Simulation summary

formula & space group & case & functional & bulk modulus [GPa] & experiment \\
\hline
orthorhombic Zn$_5$Pt$_5$Li$_2$ & Cmm2, no. 35 & - & PET-MAD-S 1.6 (machine-learned potential) & 107 & - \\
LaIn3 & Pm-3m & - & PW91 & 50 & - \\
antifluorite Na$_2$O & - & - & PET-OMAD-S (machine-learned potential) & 49 & bulk modulus = 55.6 GPa (synchrotron powder X-ray diffraction in a diamond anvil cell) \\
tetragonal ordered Sc$_{0.75}$Al$_{0.25}$N & P4/mmm, no. 123 & - & PBE+D3(BJ)-ATM & 213 & - \\
cubic MgTe & F$\bar{4}$3m, no. 216 & - & GGA-PBEsol & 37 & - \\
CoCuAg2 & P4/mmm & - & EAM (force field) & 135 & - \\
tetragonal CuNiCo & I4mm, no. 107 & - & GGA-PBEsol & 205 & - \\
trigonal ordered CdS$_{0.5}$Se$_{0.5}$ & P3m1, no. 156 & on the lattice of Hg2SSe & GGA-PBE & 41 & - \\
rhombohedral MoHfCN & R3m, no. 160 & - & PET-OMat-S (machine-learned potential) & 271 & - \\
monoclinic ordered Sn$_{0.5}$Ge$_{0.25}$Si$_{0.25}$O$_2$ & Pm, no. 6 & - & SevenNet-0+D3(BJ) (machine-learned potential) & 222 & - \\
Sn2SeTe & R-3m & - & GGA-PBEsol & 51 & - \\
tetragonal NiTiSi$_2$ & P4/mmm, no. 123 & - & PET-OMat-S (machine-learned potential) & 144 & - \\
trigonal ordered Hf$_{0.5}$Ti$_{0.5}$S$_2$ & P$\bar{3}$m1, no. 164 & - & LDA & 44 & - \\
vacancy-ordered double perovskite Rb2SnBr6 & Fm-3m & - & MACE-MPA-0 (machine-learned potential) & 9 & bulk modulus = 13.3 GPa (Brillouin scattering / ultrasonics) \\
YInAl2N4 & P4/mmm & on the lattice of ScInAl2N4 & GGA-PBEsol & 286 & - \\
CdHf5 & P-62m & - & SevenNet-0 (machine-learned potential) & 95 & - \\